Ga₂InAs₃ (P6₃mc) | GGA-PBEsol | mean atomic volume 24 Å³/atom
cubic potassium niobate, uniaxially strained by +2.4% along [111] | GGA-PBEsol | mean atomic volume 13 Å³/atom; vs observed: unstrained KNbO3 (P4mm): volume = 12.98 Å³/atom (diffraction)
MnCdTe₂ (R3m) | GGA-PBE (remark: not the ground state) | mean atomic volume 34 Å³/atom
cubic perovskite YAlO3 (Pm-3m), at 20 GPa | r2SCAN meta-GGA | mean atomic volume 9 Å³/atom; vs observed: YAlO3 (P63/mmc) at ambient pressure: volume = 12.34 Å³/atom (diffraction)
Lu3NbO7 (Cmmm) | GGA-PBE | mean atomic volume 13 Å³/atom
GeSi₂ (C2/m), uniaxially strained by +3.6% along [100] | MACE-MPA-0 (machine-learned potential) | mean atomic volume 22 Å³/atom
zinc tin nitride (R3̄m) | TPSS | mean atomic volume 11 Å³/atom
CdSiN₂ (P3m1), under 3 GPa pressure | WC | mean atomic volume 12 Å³/atom
W₂NbGe₃Si₃ (I4mm), ε_biax = -1% in the (100) plane | r2SCAN meta-GGA | mean atomic volume 14 Å³/atom
PtSn₂Se₆ (P3̄m1), under 6 GPa pressure | PBE+D3(BJ) | mean atomic volume 21 Å³/atom
CPb3 (P-4m2), +1% biaxial strain in the (001) plane | GGA-PBEsol | mean atomic volume 27 Å³/atom
tantalum carbide (P6₃mc) | PET-OMat-S (machine-learned potential) | mean atomic volume 14 Å³/atom; vs observed: TaC (Fm-3m): volume = 11.04 Å³/atom (diffraction)
ordered Mo₀.₅W₀.₅O₂ (Pc) | SevenNet-l3i5 (machine-learned potential) (remark: doubtful: it relaxed to a cell whose proportions differ from the given one's by over 8%) | mean atomic volume 12 Å³/atom
GaAlIn₄As₄Sb₂ (P3m1) | PET-OMAD-S (machine-learned potential) | mean atomic volume 28 Å³/atom
SnMnN₂ (P3m1) | DFT-LDA | mean atomic volume 13 Å³/atom
FeMoB (Fmmm) | SevenNet-0 (machine-learned potential) | mean atomic volume 11 Å³/atom
Al₆As₅Sb (P3m1) | PET-MAD-S 1.6 (machine-learned potential) | mean atomic volume 24 Å³/atom
Li₅PS₄Cl₂ (Amm2) | DFT-LDA | mean atomic volume 17 Å³/atom
CuMg₂ (P6₂22) | MACE-MPA-0 (machine-learned potential) | mean atomic volume 18 Å³/atom; vs observed: CuMg2 (Fddd): volume = 18.22 Å³/atom (diffraction)
η-Sn₄Au (Ccce) | PET-MAD-S 1.6 (machine-learned potential) | mean atomic volume 26 Å³/atom; vs observed: Sn4Au (Aea2): volume = 24.84 Å³/atom (diffraction)
MoW₂O₉ (Cmmm), ε_biax = -1.5% in the (100) plane | MACE-MPA-0 (machine-learned potential) | mean atomic volume 15 Å³/atom
orthorhombic tridymite (silica) (C222₁), uniaxially strained by +1.5% along [100] | rigid-ion Morse (force field) | mean atomic volume 16 Å³/atom; vs observed: unstrained SiO2 (C2221): volume = 15.08 Å³/atom (diffraction)
BaSrTi2O6 (Amm2) | GGA-PBE | mean atomic volume 13 Å³/atom
ordered AlTe₀.₂₅Se₀.₅S₀.₂₅ (Cm) | revPBE | mean atomic volume 26 Å³/atom